{"compound": "Pb2TeS", "space_group": "R-3m, No. 166", "system": "+1.5% (0001) biaxial strain", "method": "PBE", "calculated minimum direct band gap [eV]": 0.678}
{"compound": "Sr3SiSe", "space_group": "P3m1, No. 156", "method": "HSEsol", "calculated minimum direct band gap [eV]": 1.136}
{"compound": "Ba2PCl", "space_group": "R-3m", "system": "-1.6% uniaxial strain along [11-20]", "method": "HSE06@PBE", "calculated minimum direct band gap [eV]": 1.742}
{"compound": "delafossite CuAlO2", "space_group": "R-3m, No. 166", "method": "PBE", "calculated minimum direct band gap [eV]": 2.645}
{"compound": "zincblende CdS", "space_group": "F-43m, No. 216", "system": "under uniaxial strain of -1% in the [111] direction", "method": "PBE", "calculated minimum direct band gap [eV]": 1.014, "experiment": "unstrained CdS (zincblende, F-43m): band gap 2.4 eV (300 K, direct)"}
{"compound": "CuGaSSe", "space_group": "Cc", "method": "PBE+U", "calculated minimum direct band gap [eV]": 0.844, "experiment": "CuGaSSe (I-42d): optical gap 1.92 eV (temperature not clearly stated, probably 77 K, absorption)"}
{"compound": "Ba3HfSn2O9", "space_group": "P4/mmm, No. 123", "system": "-3% (001) biaxial strain", "method": "optB88-vdW", "calculated minimum direct band gap [eV]": 1.685}
{"compound": "CdBr2", "system": "two-dimensional crystal, using the CdCl2 cell parameters", "method": "HSE06@PBE", "calculated minimum direct band gap [eV]": 4.337}
{"compound": "WMoS2Se2", "space_group": "P3m1, No. 156", "system": "under uniaxial strain of +2% in the [11-20] direction, other dimensions fixed", "method": "PBE+D3(BJ)", "calculated minimum direct band gap [eV]": 1.346, "experiment": "WMoS2Se2 (alloy, P63/mmc): optical gap 1.74 eV (nanostructure, UV-Vis absorbance)"}
{"compound": "Te-I", "system": "+1% (0001) biaxial strain", "method": "PBE+D3(BJ)", "remark": "doubtful: the gap is so narrow that the bands may be crossed or inverted", "calculated minimum direct band gap [eV]": 0.063, "experiment": "unstrained Te (hexagonal, P3121): band gap 0.33 eV"}
{"compound": "HfSn2SSe5", "system": "two-dimensional crystal, uniaxially strained by +1% along a shortest lattice vector, transverse dimensions unchanged", "method": "HSE06@PBE", "calculated minimum direct band gap [eV]": 1.490}
{"compound": "K2Se", "space_group": "Fm-3m, No. 225", "system": "using the Rb2Se cell parameters", "method": "GW (G0W0@PBE)", "calculated minimum direct band gap [eV]": 3.389}